Formula	Space group	Functional	Remark	Formation energy [eV per atom]	experiment
Ru2WTi	P4/mmm, #123	PET-MAD-S 1.6 (machine-learned potential)	-	-0.3	-
AlBN2	Pmmn, #59	PET-OMat-S (machine-learned potential)	doubtful: it includes the strain energy of another functional's geometry	-0.9	-
Zr2TiSiO8	Cmm2, #35	PBE	-	-3.0	-
Al2InSb3	P3m1, #156	PBEsol	-	-0.1	-
V4BiLiO12	P-1, #2	LDA	doubtful: it includes the strain energy of another functional's geometry	-2.5	-
ordered In0.5Ga0.5Te	P-6m2, #187	PET-OMat-S+D3(BJ) (machine-learned potential)	-	-0.3	-
FeNi	Pmm2, #25	PET-OMat-S (machine-learned potential)	-	0.0	-
ScBiO3	R3m, #160	PBE	-	-2.3	-
PdCeCd	P-62m, #189	LDA	doubtful: it includes the strain energy of another functional's geometry	-0.5	-
AlInSc2O6	R3, #146	PBEsol	doubtful: it includes the strain energy of another functional's geometry	-2.9	-
ordered HgSe0.2Te0.8	I4/mmm, #139	PET-OMAD-S (machine-learned potential)	-	-0.1	-
MgZnBr2I2	Pmm2, #25	LDA	-	-1.3	-
SbNbH8	Cmmm, #65	PBE+D3(BJ)	-	0.4	-
RuFe2Pd	P4/mmm	AM05	doubtful: it includes the strain energy of another functional's geometry	0.2	-
Al5InAs6	P31m	r²SCAN	-	-0.6	-
In2SbI	P6_3mc, #186	PET-OMat-S+D3(BJ) (machine-learned potential)	-	-0.1	-
SnZrSe4	P-3m1	PET-MAD-S 1.6 (machine-learned potential)	doubtful: it includes the strain energy of another functional's geometry	-1.0	-
In3Y2Ag3	P-6m2, #187	LDA	doubtful: it includes the strain energy of another functional's geometry	-0.1	-
ordered Zr0.5Ti0.5N	P4/mmm, #123	RPBE	-	-1.7	-
InPS4	I-4, #82	LDA	-	-0.5	-
ordered La5Ge1.5Si1.5	P-62m, #189	r²SCAN	doubtful: it includes the strain energy of another functional's geometry	-0.7	-
Mg2TiSiO6	Cm	AM05	-	-2.8	-
TaRu	R-3m	r²SCAN	-	0.0	-
BaMnPBi	I4/mmm, #139	SevenNet-0 (machine-learned potential)	-	-0.6	-
orthorhombic SiSe2	-	r2SCAN+D3(BJ)	-	-0.5	formation enthalpy = -0.61 eV/atom (298 K, thermochemical tables)
TaScLiS4	P2/m, #10	SevenNet-l3i5 (machine-learned potential)	-	-1.4	-
ScYN2	Cm, #8	PET-OMat-S (machine-learned potential)	-	-1.8	-
AlTi3Ni4	Im-3m, #229	PBE	-	-0.4	-
B2CTe	P3m1, #156	MACE-MPA-0 (machine-learned potential)	doubtful: it includes the strain energy of another functional's geometry	0.7	-
ordered Hf0.5Ti0.5Ge	Amm2, #38	PBE	doubtful: it includes the strain energy of another functional's geometry	-0.4	-
V2Se5	I4/mmm, #139	LAK	doubtful: it includes the strain energy of another functional's geometry	-0.1	-
GaMgNaO3	C2/c, #15	PBEsol	-	-1.9	-